Calculated properties

| compound | space group | case | theory | result | measured |
|---|---|---|---|---|---|
| Ba2BiNbO6 | R3 | - | rev-vdW-DF2 | calculated minimum direct band gap 2.925 eV | Ba2BiNbO6 (double perovskite, R-3): smallest direct gap 3.24 eV (film, UV-vis transmission and reflection) |
| triclinic C6H11NSe5 | P1, triclinic | at a pressure of 4 GPa | TPSSh | calculated VBM–CBM gap 1.9 eV | - |